Calculated properties

Ag3AsSe3 (R3c, no. 161) ((0001) plane strained biaxially by -1.5%) was studied in DFT (PBEsol), where its electron band mass equals 0.36 mₑ.
Within r2SCAN meta-GGA, MgNi4Ga3 (R-3m) is found to have a formation energy from the elements of -0.37 eV atom⁻¹.
Mg2AsN3 (Cmc2_1, no. 36) (shear strain of +3.38% between the [100] and [001] directions) was studied in DD-r²SCANH, where its calculated bandgap energy equals 4.92 eV.
Within HSE06 hybrid DFT, Ga5As2Sb3 (I-4m2, no. 119) (+2.4% strain applied along the [110] axis) is found to have an average volume per atom of 26.7 Å³ per atom.
NaIF6 (R-3m, no. 166) was studied in HSEsol, where its E_onset (α = 10 μm⁻¹) equals 4.911 eV, its optical reflectance for 589 nm light equals 5.606 %, its real refractive index (589 nm) equals 1.620, its optical constant k at λ = 589 nm equals 0.000, its real refractive index (193 nm) equals 0.407 and its optical constant k at λ = 193 nm equals 0.726.
Within EAM (force field), TaTiW4 (C2/m) (+1.6% uniaxial strain along [010], other dimensions held) is found to have an E_strain of 4.879 meV/atom and a longitudinal stress in uniaxial tension (+) or compression (−) of 5.840 GPa.
Within DFT (PBEsol), NiIr2Si2 (P-3m1) is found to have a calculated bandgap energy of 0.00 eV.
Heusler MnCo2Sn (+1% strain applied along the [110] axis) was studied in r2SCAN meta-GGA, where its longitudinal stress in uniaxial tension (+) or compression (−) equals 2.376 GPa.
Within PET-OMat-S (machine-learned potential), Ti2MoSi2 (P4/mbm) is found to have a lowest zone-center optical phonon frequency (negative if imaginary) of 131.0 cm^-1.
Experimentally, Ge0.9Sn0.1 (alloy, Fd-3m) has a smallest direct gap of 0.53 eV (film, 59 nm, 82 K, photovoltage spectroscopy). Within HSE06 hybrid DFT, Ge9Sn (I-4, no. 82) is found to have a calculated minimum direct energy gap of 0.557 eV.
L10 TiIr was studied in WC, where its near-Fermi-level density of states (DOS, window half-width ≈ 0.2 eV) equals 0.989 states/eV per atom and its avg. Fermi velocity vF equals 4.303 10⁵ m/s.
Mg2CdZnS4 (P3m1) was studied in MACE-MPA-0 (machine-learned potential), where its elastic stiffness c44 equals 16.94 GPa, its Poisson's ratio from the Hill-averaged bulk and shear moduli equals 0.342, its polycrystalline longitudinal elastic wave velocity vl equals 5.101 km/s, its isotropic aggregate VS equals 2.502 km/s and its Debye characteristic temperature from elastic data equals 293.3 K.
Ba2PdTe (R-3m, no. 166) was studied in r²SCAN+rVV10, where its hole effective mass mh* harmonically averaged over directions equals 0.240 mₑ.
Within DFT (PBEsol), SrLaVO4 (I4mm) is found to have a formation energy from the elements of -2.97 eV atom⁻¹.
Ag2Li2TiS4 (I-42m, no. 121) (-1% strain applied along the [001] axis) was studied in r2SCAN meta-GGA, where its average volume per atom equals 21.0 Å³ per atom.
Within r2SCAN meta-GGA, SrRhO3 (P6_3/mmc, no. 194) (remark: doubtful) is found to have an optical constant k at λ = 193 nm of 1.383.
Within BLYP+D3, Mg4CdHgS6 (P1, no. 1) (remark: doubtful: it includes the strain energy of another functional's geometry) is found to have a formation energy from the elements of -1.52 eV atom⁻¹.
Ag5Al6 (Immm, no. 71) was studied in DFT (PBEsol), where its average volume per atom equals 16.8 Å³ per atom.
CsRb2ReO4 (I-4) was studied in DFT (PBEsol), where its lattice parameter along the a axis equals 6.508 Å, its c-axis length equals 8.193 Å, its ρ_calc equals 5.303 g/cm³, its average distance from each atom to its closest neighbor equals 2.221 Å, its minimum first-shell coordination distance d_min of O equals 1.833 Å and its longest O bond length in the first coordination shell equals 1.833 Å.
Within r2SCAN meta-GGA, KTe (Pbam) is found to have a calculated minimum direct energy gap of 1.094 eV.
Within WC, VSe (Cmcm, no. 63) is found to have a net magnetic moment μ of 0.00 μB/atom.
Within DFT (PBEsol), NbFeIrNi (Pmmm, no. 47) (spiral order, spins rotating in 120° steps) is found to have a net magnetic moment μ of 0.00 μB/atom.
Within r²SCAN+D3(BJ), InGa7Te3Se5 (P3m1, no. 156) ((0001) plane strained biaxially by +1.5%) is found to have an average volume per atom of 27.8 Å³ per atom.
Within DFT (PBEsol), Cs4HClBr2 (P2/m, no. 10) is found to have a lowest zone-center optical phonon frequency (negative if imaginary) of 26.15 cm^-1, an average high-frequency dielectric constant of 2.720 and a static refractive index n(0) averaged over directions of 1.649.
Within DFT (PBEsol), Y2PbC (P6_3/mmc, no. 194) is found to have a formation energy from the elements of -0.56 eV atom⁻¹.
CO2 (Pbcn, no. 60) was studied in HLE17 (remark: doubtful), where its hole effective mass mh* harmonically averaged over directions equals 4.643 mₑ.
Within PBEsol+DMFT, Zr2TiPt4Si4 (Immm, no. 71) is found to have a largest long-lived d-shell local moment in the paramagnetic state of 0.219 μB, a largest instantaneous d-electron local moment of 1.628 μB and a ratio of the quasiparticle effective mass to the band mass of 1.107.
Tl4CdHgTe4 (P2/m) was studied in DFT-LDA, where its optical reflectance for 589 nm light equals 51.21 %, its real refractive index (589 nm) equals 4.611, its real refractive index (193 nm) equals 0.909 and its optical constant k at λ = 193 nm equals 1.725.
Hf2Ti2S5Se3 (Pm) was studied in HSE06+D3, where its average volume per atom equals 22.2 Å³ per atom.
Within DFT-LDA, SrVCoP2 (I-4m2, no. 119) is found to have a near-Fermi-level density of states (DOS, window half-width ≈ 0.2 eV) of 0.904 states/eV per atom, a spin polarisation in the vicinity of the Fermi level of 15.28 %, a largest atomic spin magnetic moment of 0.252 μB, an E_MCA (positive: easy axis, negative: easy plane) of 0.000 meV/atom, a Ku of 0.004 MJ/m³ and a μ_orb of the most magnetic element of 0.001 μB.
CoPtAl6 (R3m, no. 160) was studied in r2SCAN meta-GGA, where its net magnetic moment μ equals 0.17 μB/atom.
TiInBr6 (R-3, no. 148) was studied in optB88-vdW, where its near-Fermi-level density of states (DOS, window half-width ≈ 0.2 eV) equals 0.346 states/eV per atom.